Simulation summary

[PET-MAD-S 1.6 (machine-learned potential)] GaB4P5 (space group Cm, No. 8): volume per atom = 13.1 A^3/atom
[DFT-PBE] Li2Mg2CO (space group R3m, No. 160): volume per atom = 11.9 A^3/atom
[DFT-PBE] Hf4CN3 (space group C2/m, No. 12): volume per atom = 11.9 A^3/atom
[RPBE] Mg3F2Br4 (space group I4/mmm), +1.2% biaxial strain in the (001) plane: volume per atom = 28.2 A^3/atom
[PBE+D3(BJ)] AlB3N4 (space group Imm2, No. 44), at a pressure of 0.5 GPa: volume per atom = 9.7 A^3/atom
[DFT-PBEsol] Th2SbPTe2 (space group P-4m2, No. 115): volume per atom = 27.1 A^3/atom
[CHGNet 0.3.0 (machine-learned potential)] ordered In0.5Ga1.5O3 (space group R3, No. 146), (0001) plane strained biaxially by +1.5%: volume per atom = 11.0 A^3/atom
[DFT-PBEsol] Pb3Si5C4 (space group P3m1, No. 156), at a pressure of 8 GPa: volume per atom = 15.7 A^3/atom
[GFN1-xTB (tight binding)] ordered Si0.5Ge0.5 (space group C2/m, No. 12): volume per atom = 23.1 A^3/atom
[DFT-PBEsol] TeSe3 (space group Fmmm, No. 69) (remark: doubtful: it relaxed to a cell whose proportions differ from the given one's by over 8%): volume per atom = 23.9 A^3/atom
[PET-MAD-S 1.6 (machine-learned potential)] ordered Sc0.5Al0.5N (space group C2/m, No. 12): volume per atom = 9.9 A^3/atom
[PBE+D3(BJ)] SnSSe (space group P-3m1, No. 164): volume per atom = 24.0 A^3/atom
[DFT-PBEsol] rhombohedral perovskite potassium niobate: volume per atom = 12.8 A^3/atom; vs experiment: KNbO3 (P4mm): volume = 12.98 Å³/atom (diffraction)
[MACE-MPA-0 (machine-learned potential)] Ru5Co (space group P-3m1, No. 164), (0001) plane strained biaxially by -3%: volume per atom = 12.9 A^3/atom
[SevenNet-l3i5 (machine-learned potential)] barium hexaboride (space group Pm-3m, No. 221): volume per atom = 11.2 A^3/atom; vs experiment: volume = 11.11 Å³/atom (diffraction)
[SevenNet-l3i5 (machine-learned potential)] LaYTa2O8 (space group C2, No. 5): volume per atom = 13.4 A^3/atom
[PET-OMAD-S+D3(BJ) (machine-learned potential)] ordered W0.5Mo0.5Se2 (space group P-6m2, No. 187), (0001) plane strained biaxially by +2.25%: volume per atom = 19.4 A^3/atom
[non-SCC DFTB (tight binding)] α-quartz silica, (0001) plane strained biaxially by +0.8%: volume per atom = 12.5 A^3/atom; vs experiment: unstrained SiO2 (P3121): volume = 12.58 Å³/atom (diffraction)
[DFT-r2SCAN] CuO (space group P42/mmc): volume per atom = 10.7 A^3/atom; vs experiment: CuO (C2/c): volume = 10.11 Å³/atom (diffraction)
[DFT-PBE] TiWN2 (space group R-3m, No. 166), at a pressure of 6 GPa: volume per atom = 9.7 A^3/atom
[DFT-PBEsol] PbSi3C2Ge2 (space group Pm, No. 6), at a pressure of 20 GPa: volume per atom = 13.8 A^3/atom
[MACE-MPA-0 (machine-learned potential)] Zn2GaSi (space group Fm-3m, No. 225), at a pressure of 4 GPa: volume per atom = 15.9 A^3/atom
[MACE-MPA-0 (machine-learned potential)] ilmenite-type MnGeO3 (space group R-3): volume per atom = 11.1 A^3/atom; vs experiment: MnGeO3 (Pbca): volume = 12.07 Å³/atom (diffraction)
[DFT (LDA)] SnSi3Ge4 (space group R3m), -2.4% biaxial strain in the (10-10) plane: volume per atom = 21.7 A^3/atom
[DFT-r2SCAN] titanium orthosilicate (space group P2, No. 3), -2.4% uniaxial strain parallel to [010]: volume per atom = 15.9 A^3/atom
[optB88-vdW] strontium aluminum niobate (space group P4/mmm, No. 123), (001) plane strained biaxially by +0.8%: volume per atom = 12.4 A^3/atom
[PET-OMat-S (machine-learned potential)] pyrophanite (MnTiO3) (space group R-3) (remark: not the ground state): volume per atom = 11.3 A^3/atom; vs experiment: volume = 10.89 Å³/atom (diffraction)
[SevenNet-l3i5 (machine-learned potential)] Cs2Pt3S2Se2 (space group Fmm2, No. 42), -3% uniaxial strain parallel to [100]: volume per atom = 30.2 A^3/atom
[MACE-MPA-0 (machine-learned potential)] Cd6Se5Te (space group Cm, No. 8): volume per atom = 31.3 A^3/atom
[DFT-r2SCAN] ordered Ge0.9Si0.1 (space group I-4m2, No. 119), (001) plane strained biaxially by -2.4%: volume per atom = 21.8 A^3/atom
[GFN1-xTB (tight binding)] In3BP4 (space group P-43m, No. 215), at a pressure of 1 GPa: volume per atom = 22.1 A^3/atom
[rev-vdW-DF2] ordered PtSe1.25Te0.75 (space group P3m1, No. 156): volume per atom = 22.2 A^3/atom